{"formula": "TiCu2Rb2S4", "sg": "P42/mcm", "observed": "a = 5.605, c = 13.154 Å (153 K, X-ray diffraction)", "xc": "BEEF-vdW", "lattice parameter along the a axis [Å]": 5.692, "c [Å]": 13.513}